First-principles data

TaTiAlO6 [P42nm, No. 102] was studied in r2SCAN shifted to the HSE06 gap, where its onset of direct absorption at 1 per μm equals 4.43 eV, its calculated onset above band gap equals 0.76 eV, its onset of direct absorption at 10 per μm equals 4.65 eV, its direct absorption at 589 nm equals 0.00 per μm and its efficiency of an ideal solar cell 0.5 μm thick by direct absorption equals 0.0 %. Sr2Pt4GaAl3 [P-4m2] was studied in r2SCAN, where its field gradient Vzz (Sr) equals 1.81 ×10²¹ V/m², its field gradient's asymmetry (Sr) equals 0.26, its quadrupole coupling size (Sr) equals 13.3 MHz, its highest NQR line (Sr) equals 2.21 MHz, its field gradient Vzz (Ga) equals 0.90 ×10²¹ V/m² and its field gradient's asymmetry (Ga) equals 0.00. Within r2SCAN, SnUN [P4/nmm, No. 129] is found to have a net magnetic moment of 0.62 μB/atom. Ni2SbAs3 [Pm] was studied in HSE06, where its calculated band gap equals 0.00 eV. DyHoO2Te [P21/m] was studied in r2SCAN shifted to the HSE06 gap, where its refractive index at long wavelengths equals 2.37, its electronic permittivity equals 5.61, its refractive index at 589 nm equals 2.50, its birefringence at long wavelengths equals 0.135, its birefringence at 589 nm equals 0.181 and its Abbe number equals 14. RbZnRuBr6 [P312] was studied in HSE06, where its sizes of the largest moments within atomic spheres (Ru) equals 0.79 μB. InPo [R3m, No. 160] was studied in r2SCAN+rVV10, where its electrons per atom (filled shells, In 5s) equals 1.2, its band centre from the Fermi level (filled shells, In 5s) equals -5.96 eV, its electrons per atom (filled shells, In 5p) equals 1.8, its band centre from the Fermi level (filled shells, In 5p) equals -3.66 eV, its electrons per atom (filled shells, Po 6p) equals 4.2 and its band centre from the Fermi level (filled shells, Po 6p) equals -2.76 eV. C8H9NO6 [Pc, No. 7] was studied in r2SCAN+rVV10, where its volume equals 9.4 Å³/atom. Measurements on it find a volume of 9.46 Å³/atom (298 K, diffraction).